DFT results

WCr$_2$Si$_6$ (tungsten chromium silicide) (C222) was studied in r²SCAN, where its computed E$_g$^dir equals 0.651 eV.

Within r²SCAN, neutral H$_\text{i}$ in GaCaGeH (P3m1) (supercell size: 36 atoms) is found to have a maximum change in position of a host atom of 0.138 Å.

Within PBE+D3(BJ), AlBNSb (P-6m2) (remark: doubtful) is found to have a N(E) within ~0.4 eV of E$_F$ of 0.094 states/eV per atom.

A (110)-oriented surface of zinc-blende CuCl (F-43m) (film thickness 3.8 Å) was studied in PBE+U (remark: doubtful: it includes the strain energy of another functional's geometry), where its surface formation energy equals 0.05 J m-2.

Within GGA-PBEsol, the (100) surface of CrTaO4 (Pmn21) (6.1 Å film) is found to have a largest single-site spin moment (m$_{max}$) of 2.177 μ_B.

Within PBE+D3(BJ), a neutral Bi vacancy (next to 6 Se) in laitakarite (Bi4Se3) (R-3m) (28-atom cell) (remark: doubtful: the moment doesn't fit the electron count, so bands are partly filled on this k-mesh) is found to have a total spin magnetic moment of the cell of 0.633 μ_B and a largest single-site spin moment (m$_{max}$) of 0.050 μ_B.

Within GGA-PBE, HfSrCO (R3m) is found to have a cell parameter a of 3.429 Å and a lattice parameter c of 17.88 Å.

A (010)-oriented surface of ordered AlP$_{0.6}$As$_{0.4}$ (Imm2) (film thickness 9.8 Å) was studied in DFT-LDA, where its E$_{vac}$ − E$_{VBM}$ equals 5.68 eV.

A sheet of TiCrO2Cl2 was studied in GGA-PBEsol (remark: doubtful), where its vacuum work function equals 4.61 eV.

Within DFT-LDA, In$_\text{Ge}$ (site 1 of 2) in GaCuGe$_2$O$_6$ (R3) (1/8 substitution) is found to have a N(E) within ~0.4 eV of E$_F$ of 0.182 states/eV per atom.

A (110)-oriented surface of BaFe$_2$S$_3$ (barium iron sulfide) (Cmcm) (film thickness 6.8 Å) was studied in r²SCAN (remark: doubtful: it includes the strain energy of another functional's geometry), where its surface formation energy equals 0.42 J m-2.

A (11-20)-oriented surface of TiSiC$_2$ (P3m1) (film thickness 6.5 Å) was studied in DFT-LDA (remark: doubtful: it includes the strain energy of another functional's geometry), where its surface formation energy equals 2.33 J m-2.

The (11-20) surface of Cd2Zn3S5 (R3m) (5.9 Å film) was studied in PBEsol+D3(BJ), where its electron affinity χ equals 3.63 eV.

Within GGA-PBEsol, the (001) surface of MgSn2O5 (Cmcm) (10.2 Å film) is found to have an electron affinity χ of 5.59 eV.

A film with its surfaces parallel to the (0001) planes of Ag (about 12 Å thick, with indium in place of the outermost silver) was studied in GGA-PBE, where its N(E) within ~0.2 eV of E$_F$ equals 0.335 states/eV per atom.

Within GGA-PBE, a (001)-oriented surface of rutile MoO$_2$ (P4$_2$/mnm) (film thickness 6.4 Å) is found to have a vacuum work function of 4.63 eV. As measured, MoO2 (P21/c) has a work function of 5.9 eV (photoemission spectroscopy).

A (110)-oriented surface of bcc Au (film thickness 11.7 Å) was studied in PW91, where its surface formation energy equals 1.09 J m-2. In the lab, Au (Fm-3m) shows a mean surface energy of 1.37 J/m².

A (110)-oriented surface of B2 RuHf (Pm-3m) (film thickness 6.8 Å) was studied in GGA-PBEsol, where its N(E) within ~0.2 eV of E$_F$ equals 0.645 states/eV per atom.

Within GGA-PBE, a neutral O vacancy (4-fold site) in M'-YTaO4 (P2/c) (24-atom cell, from the pure elements) is found to have an E$_f$ of 5.85 eV.

Neutral P$_\text{Ga}$ (next to 4 As) in ordered In$_{0.6}$Ga$_{0.4}$P$_{0.4}$As$_{0.6}$ (R3m) (supercell size: 30 atoms) was studied in r²SCAN, where its average outward movement of the atoms coordinating the defect site equals 0.038 Å and its maximum change in position of a host atom equals 0.090 Å.

Within PET-OMAD-S (machine-learned potential), SnSi$_2$Ge$_3$ (Cmc2$_1$) is found to have a speed of sound (longitudinal, polycrystalline) of 4.966 km s⁻¹, a speed of sound (shear waves, polycrystal) of 2.809 km s⁻¹ and a Debye characteristic temperature from elastic data of 325.7 K.

Within GGA-PBE, neutral Va$_\text{Ru}$ (site 2 of 2) in Ru$_4$Ge$_3$C (R3) (supercell size: 32 atoms) (remark: doubtful: the result may have an error that comes from the set-up or the analysis) is found to have an average outward movement of the atoms coordinating the defect site of 0.420 Å.

A (010)-oriented surface of HfMoP$_2$ (hafnium molybdenum phosphide) (Imm2) (film thickness 6.8 Å) was studied in PET-MAD-S 1.6 (machine-learned potential), where its surface formation energy equals 2.30 J m-2.

Within PBE0@PBE, a (11-20)-oriented surface of CuPt-ordered GaP$_{0.5}$As$_{0.5}$ (film thickness 5.9 Å) is found to have a computed electronic band gap of 1.50 eV. When bulk GaP0.5As0.5 (alloy, F-43m) is measured, the band gap is 2.0 eV (300 K).

A (100)-oriented surface of TiTaO$_4$ (titanium tantalum oxide) (I-4m2) (film thickness 5.9 Å) was studied in GGA-PBE, where its magnetization M equals 0.05 μ_B/atom.

Within GGA-PBE, neutral Va$_\text{Si}$ (site 3 of 8) in GeSi$_8$C$_3$ (P3m1) (36-atom simulation cell, with respect to the elemental phases) (remark: doubtful: it includes the strain energy of another functional's geometry) is found to have an E$_f$ of -0.77 eV.

Within PBE+D3(BJ), PbMnI4 (#166) is found to have a largest single-site spin moment (m$_{max}$) of 4.472 μ_B.

Within PBEsol+D3(BJ), a (110)-oriented surface of LaSO (Cmce) (film thickness 8.1 Å) is found to have an electron affinity χ of 1.62 eV.

ilmenite-type NbLiO$_3$ (R-3) was studied in PW91, where its K$_0$ equals 83 GPa. When NbLiO3 (trigonal, R3c) is measured, the bulk modulus is 117.38 GPa (single crystal, 298 K, Hill average of single-crystal constants, adiabatic, ultrasonic pulse).

Within WC, the (010) surface of CoCuGeSi (Pmn21) (16.9 Å film) is found to have a computed electronic band gap of 0.00 eV.

A (110)-oriented surface of chalcopyrite AlCuS$_2$ (film thickness 9.4 Å) was studied in HSE, where its electron affinity χ equals 3.84 eV.

PdTeSe (P3m1) was studied in GGA-PBEsol, where its mean atomic volume equals 21.4 Å3/atom.